Simulation summary

LDA gives WHfSe4 (Pmn21) a formation energy from the elements of -0.8 eV/atom.
PET-OMat-S (machine-learned potential) predicts that MnFePtNi5 (Immm, No. 71) has a G_VRH of 92.26 GPa, an isotropic Young's modulus in the Voigt–Reuss–Hill (VRH) scheme of 236.2 GPa, a maximum zone-centre vibrational frequency of the computational cell of 272.5 cm-1, an energy per atom referenced to the Amm2 atomic arrangement of 0.064 meV/atom, a Poisson's ratio (Hill) of 0.280 and a longitudinal sound velocity vl (polycrystalline) of 5.368 km s⁻¹.
PET-OMat-S (machine-learned potential) gives B4P2AsSb (R3m) a G_VRH of 111.9 GPa, an isotropic Young's modulus in the Voigt–Reuss–Hill (VRH) scheme of 260.6 GPa, a c11 of 282.6 GPa, a c12 of 56.64 GPa, a c13 of 42.49 GPa and a c33 of 317.1 GPa.
PBEsol predicts that perovskite MgGeO3 (Pnma, No. 62) has a CBM effective mass of 0.38 m_e.
PBE gives SrPd2Ge2 (I4/mmm) an atomic volume of 20 A^3/atom.
PBEsol predicts that Li2CdPb (P-6m2, No. 187) has an atomic volume of 21 A^3/atom. Measurements on Li2CdPb (F-43m) find a volume of 19.97 Å³/atom (diffraction).
r²SCAN+D4 gives KBa4Sb3O (I4/mcm) (-0.75% biaxial strain in the (010) plane) a calculated electronic band gap of 1.3 eV.
PBE gives Ga3NP2 (P3m1, No. 156) (remark: without LO-TO splitting) a highest Γ-point phonon frequency of 550 cm-1.
LDA gives TiNbTe4 (P-6m2) (at 4 GPa) an atomic volume of 24 A^3/atom.
r²SCAN+rVV10 gives TiO (Pm-3m) an atomic volume of 11 A^3/atom. When TiO (Fm-3m) is measured, the volume is 9.11 Å³/atom (diffraction).
PBEsol predicts that RuNbN2 (P2/m, No. 10) has a density of states within about 0.4 eV of the Fermi energy of 0.409 states/eV per atom.
LDA gives AlMoGeN (P-6m2, No. 187) (pressurized to 1.5 GPa) a density of states within about 0.2 eV of the Fermi energy of 0.477 states/eV per atom.
LDA predicts that lonsdaleite Si (under biaxial strain of -0.5% in the (10-10) plane) has an energy difference ΔE with respect to the unstrained lattice of 0.697 meV/atom and a mean biaxial stress (tension positive) of -1.145 GPa.
PBEsol+D3(BJ) gives B2SbAs (P-4m2, No. 115) a calculated electronic band gap of 0.7 eV.
r²SCAN predicts that B1 TiC (remark: without LO-TO splitting) has a highest Γ-point phonon frequency of 516 cm-1.
PBEsol predicts that an isolated sheet of Mo4S3O5 (remark: doubtful) has an IP of 5.5 eV.